Computed values

K2Li2PtO4 (space group C2/m) ([001] axis strained uniaxially by +0.5%) was studied in DFT-PBEsol (remark: without LO-TO splitting), where its highest optical phonon frequency at Γ equals 701 cm⁻¹.

AuAg2In (space group I-4m2) was studied in hybrid DFT (HSE06), where its cell volume per atom equals 19 Å³ per atom.

ZrS2Br2 (space group C2/m) (ε_biax = +2% in the (001) plane) was studied in DFT (LDA), where its cell volume per atom equals 25 Å³ per atom.

LaSc2Ga2 (space group I4/mmm) was studied in DFT-PBEsol, where its electron-phonon resistivity at 300 K equals 47 μΩ-cm.

Y3LuGa2B2 (space group Cm) was studied in SG4, where its formation energy equals -0.4 eV atom⁻¹.

SnPbCl2I2 (space group P-1) was studied in rVV10, where its lowest zone-centre optic mode frequency (negative when imaginary) equals 25.94 cm⁻¹.

When unstrained HgCdC4N4S4 (I-4) is measured, the band gap is 3.27 eV. Within SCAN0, HgCdC4N4S4 (space group I-4) (-1.5% uniaxial strain along [100]) is found to have a calculated direct band gap of 4.631 eV.

Within DFT (r2SCAN), CsCO3 (space group R-3c) is found to have a formation energy of -1.4 eV atom⁻¹.

Nb4C2SeSTe2 (space group Cm) (ε_biax = +0.5% in the (100) plane) was studied in HSE06+D3(BJ), where its calculated Eg equals 0.0 eV.

Pb2ZnO2Br2 (space group C2/m) was studied in DFT (LDA), where its hole effective mass mh* harmonically averaged over directions equals 0.774 m₀.

Within HSE06+D3(BJ), Tl3GaO4Cl4 (space group Fmm2) is found to have a cell volume per atom of 19 Å³ per atom.

Within r²SCAN+D3(BJ)-ATM, Ca2In4SO7 (space group R3m) is found to have a calculated direct band gap of 2.031 eV.

Within DFT-PBEsol, MgGa2SiP4 (space group I-42m) (in the unit cell of MgGa2SiAs4) (remark: doubtful) is found to have a static k value of 14.

Within optB88-vdW, Ba2AuP (space group R3m) is found to have a cell volume per atom of 37 Å³ per atom.

Within DFT-PBEsol, VAuAl (space group P63/mmc) (remark: not the ground state) is found to have a C13 of 81.80 GPa, a C33 of 241.3 GPa, a C44 of 49.52 GPa, a largest local spin magnetic moment μ_spin of 1.207 μB, a Poisson's ratio from the Hill-averaged bulk and shear moduli of 0.307 and a vL (polycrystal) of 4.783 km/s.

Ta5Fe (space group P4/mmm) (+2.4% (100) biaxial strain, out-of-plane dimension fixed) was studied in EAM (force field) (remark: without LO-TO splitting), where its highest optical phonon frequency at Γ equals 192 cm⁻¹.

Within hybrid DFT (HSE06), Mg3Au2Ag (space group P4/mmm) is found to have a calculated Eg of 0.0 eV.

CdSbP (space group C2) was studied in DFT-PBEsol, where its θD from the mean sound velocity equals 211.5 K.

Within r²SCAN+rVV10, Hf2SnPtSe8 (space group P3m1) is found to have a unit-cell parameter a of 3.757 Å, a unit cell dimension c of 24.13 Å, a mass density of 7.332 g/cm3 and an average nearest-neighbor distance of 2.639 Å.

Rh2PdZn3 (space group P4/mmm) was studied in MACE-MPA-0 (machine-learned potential), where its lowest zone-centre optic mode frequency (negative when imaginary) equals 97.02 cm⁻¹.

Within AK13, GaAl2BAs4 (space group Amm2) (remark: doubtful) is found to have an ε∞ (isotropic average) of 9.172 and a static refractive index n(0) averaged over directions of 3.029.

ScTi7 (space group P-6m2) was studied in DFT (LDA), where its formation energy equals 0.0 eV atom⁻¹.

HfSH2 (space group R3m) was studied in hybrid DFT (HSE06), where its mass density equals 8.081 g/cm3, its average nearest-neighbor distance equals 2.121 Å, its unit-cell parameter a equals 3.417 Å, its unit cell dimension c equals 12.96 Å and its mean S-site bond distance (CN = 14) equals 2.755 Å.

LaAgGa2 (space group R-3m) was studied in hybrid DFT (HSE06), where its cell volume per atom equals 23 Å³ per atom.

Within DFT (LDA), Mo2AlRh (space group P4/mmm) is found to have a calculated Eg of 0.0 eV.

In3Al2P2As3 (space group R3m) was studied in HISS, where its calculated direct band gap equals 1.882 eV and its hole effective mass mh* harmonically averaged over directions equals 0.222 m₀.

TaMoCo6 (space group P4/mmm) was studied in DFT-PBEsol, where its formation energy equals -0.2 eV atom⁻¹.

CuInAg (space group P2_1/m) was studied in DFT-PBEsol, where its incompressibility equals 103 GPa.

Measurements on unstrained Y2Si2O7 (C2/m) find a volume of 12.91 Å³/atom (100 K, diffraction). Within DFT-PBEsol, beta-yttrium disilicate (ε_biax = +1.5% in the (100) plane) is found to have a cell volume per atom of 13 Å³ per atom.

Within DFT-PBEsol, TiAuZn (space group P4mm) is found to have a cell volume per atom of 16 Å³ per atom.

KGaH2 (space group Cmcm) was studied in BLYP (remark: doubtful: it includes the strain energy of another functional's geometry), where its formation energy equals -0.3 eV atom⁻¹.

Within DFT (r2SCAN), Sr2In2O2Te3 (space group C2/m) is found to have an effective mass of electrons of 0.98 m₀.